Calculated properties

| Crystal | Symmetry | Case | Functional | Result | observed |
|---|---|---|---|---|---|
| Cu3Ni | Pm-3m, no. 221 | neutral V_Ni center, nickel-rich environment | r²SCAN | unrelaxed formation energy E_f 1.06 eV; variation of the total magnetic moment 0.0 μB | - |
| Chevrel-phase Mo6LaSe8 | - | neutral V_Mo center, molybdenum-rich environment | r²SCAN | defect formation energy 2.25 eV | - |
| CaPb3 | Pm-3m | (110) surface, ending in CaPb over 2 Pb and, on the other side, ending in 2 Pb over CaPb | r²SCAN | surface energy γ̄ (mean of top and bottom surfaces) 0.54 J m⁻²; average isotropic surface stress (positive = tensile) 0.8 N/m | - |
| Ba2BS6 | P21/c, no. 14 | - | r²SCAN+rVV10 | volume per atom 25.1 Å3/atom | volume = 25.32 Å³/atom (296 K, diffraction) |